Computed values

PBEsol gives half-Heusler lithium zinc phosphide ((111) plane strained biaxially by -2%) (remark: without LO-TO splitting) a highest-frequency Γ mode without LO–TO splitting of 402 1/cm. Measurements on unstrained LiZnP (F-43m) find a highest zone-centre phonon of 363 cm⁻¹ (Raman scattering).

SevenNet-0 (machine-learned potential) predicts that hcp aluminum (space group P6_3/mmc, No. 194) (ε_[0001] = -1.6%, uniaxial) (remark: without LO-TO splitting) has a highest-frequency Γ mode without LO–TO splitting of 243 1/cm.